First-principles data

Calculations on tolovkite (IrSbS) in P213 with PET-MAD-S 1.6 (machine-learned potential) yield an average lattice thermal conductivity at 300 K of 22.46 W/mK and a Tr(κ_L)/3 at 300 K with zero isotopic mass variance of 22.80 W/mK. Calculations on ordered Ga₀.₇₅Al₀.₂₅N in P4̄3m (biaxial ε_∥ = +0.8%, (001) plane) with PET-OMat-S (machine-learned potential) yield an average lattice thermal conductivity at 300 K of 102.2 W/mK, a κ_ph(300 K) perpendicular to the c axis of 102.6 W/mK, a c-axis κ_lat at 300 K of 101.3 W/mK and a Tr(κ_L)/3 at 300 K with zero isotopic mass variance of 111.4 W/mK. Calculations on chalcostibite copper antimony disulphide in Pnma (biaxial ε_∥ = +2.4%, (100) plane) with PET-OMat-S+D3(BJ) (machine-learned potential) yield an average lattice thermal conductivity at 300 K of 2.508 W/mK and a Tr(κ_L)/3 at 300 K with zero isotopic mass variance of 2.515 W/mK. When unstrained CuSbS2 (Pnma) is measured, the thermal conductivity is 1.5 W/(m K) (300 K). With r2SCAN, we obtain for ordered Si₀.₈₇₅Ge₀.₁₂₅ in P4̄3m an average lattice thermal conductivity at 300 K of 69.76 W/mK and a Tr(κ_L)/3 at 300 K with zero isotopic mass variance of 77.91 W/mK. With r2SCAN, we obtain for ordered Cd₀.₅Hg₀.₅S in Pmn2₁ (remark: doubtful: two programs disagree under PBEsol) an average lattice thermal conductivity at 300 K of 1.058 W/mK and a Tr(κ_L)/3 at 300 K with zero isotopic mass variance of 1.065 W/mK. Calculations on LuSc2Ga2N5 in R-3m with r2SCAN (remark: doubtful) yield an average lattice thermal conductivity at 300 K of 5.063 W/mK, a c-axis κ_lat at 300 K of 2.907 W/mK and a Tr(κ_L)/3 at 300 K with zero isotopic mass variance of 5.080 W/mK. Calculations on Cd₄S₃O in P4̄3m with PET-OMat-S (machine-learned potential) yield an average lattice thermal conductivity at 300 K of 6.754 W/mK and a Tr(κ_L)/3 at 300 K with zero isotopic mass variance of 6.936 W/mK. Calculations on zirconium disulphide in P6₃mc with r2SCAN+D3(BJ) (remark: doubtful) yield an average lattice thermal conductivity at 300 K of 11.00 W/mK, a c-axis κ_lat at 300 K of 2.659 W/mK and a Tr(κ_L)/3 at 300 K with zero isotopic mass variance of 11.19 W/mK. When ZrS2 (P-3m1) is measured, the thermal conductivity is 2.22 W/(m K). Calculations on zinc-blende GaN in F-43m with r2SCAN yield an average lattice thermal conductivity at 300 K of 221.0 W/mK and a Tr(κ_L)/3 at 300 K with zero isotopic mass variance of 318.0 W/mK. Measurements on GaN (P63mc) find a thermal conductivity of 2.2 W/(cm K), or 220 W/(m K) (n-type). Calculations on CdSr₂Sb₂ in Cmc2₁ with PET-OMat-S (machine-learned potential) yield an average lattice thermal conductivity at 300 K of 1.046 W/mK and a Tr(κ_L)/3 at 300 K with zero isotopic mass variance of 1.048 W/mK. Calculations on scandium dioxide in C2/m with PET-OMAD-S (machine-learned potential) yield an average lattice thermal conductivity at 300 K of 23.41 W/mK and a Tr(κ_L)/3 at 300 K with zero isotopic mass variance of 23.43 W/mK. With PET-MAD-S 1.6 (machine-learned potential), we obtain for silver aluminium oxide in I4̄2d an average lattice thermal conductivity at 300 K of 2.442 W/mK, a κ_ph(300 K) perpendicular to the c axis of 2.540 W/mK, a c-axis κ_lat at 300 K of 2.246 W/mK and a Tr(κ_L)/3 at 300 K with zero isotopic mass variance of 2.449 W/mK. Calculations on ordered Ga₀.₂₅Al₀.₇₅N in R3̄m (uniaxial strain ε = +1.5% along [11̄00]) with PET-OMat-S (machine-learned potential) yield an average lattice thermal conductivity at 300 K of 13.37 W/mK, a κ_ph(300 K) perpendicular to the c axis of 15.97 W/mK, a c-axis κ_lat at 300 K of 8.171 W/mK and a Tr(κ_L)/3 at 300 K with zero isotopic mass variance of 13.42 W/mK. With PET-MAD-S 1.6 (machine-learned potential), we obtain for ordered Sc₀.₄Ga₀.₂Al₀.₄N in R3̄m (remark: doubtful: the k-mesh, or the interpolation on it, may be too coarse) an average lattice thermal conductivity at 300 K of 9.403 W/mK, a c-axis κ_lat at 300 K of 6.337 W/mK and a Tr(κ_L)/3 at 300 K with zero isotopic mass variance of 9.425 W/mK. With PET-OMat-S (machine-learned potential), we obtain for strontium orthogermanate in Fddd an average lattice thermal conductivity at 300 K of 4.198 W/mK and a Tr(κ_L)/3 at 300 K with zero isotopic mass variance of 4.215 W/mK. With PET-OMat-S (machine-learned potential), we obtain for Zn3SSe2 in P3m1 an average lattice thermal conductivity at 300 K of 10.91 W/mK, a κ_ph(300 K) perpendicular to the c axis of 11.40 W/mK, a c-axis κ_lat at 300 K of 9.946 W/mK and a Tr(κ_L)/3 at 300 K with zero isotopic mass variance of 11.29 W/mK.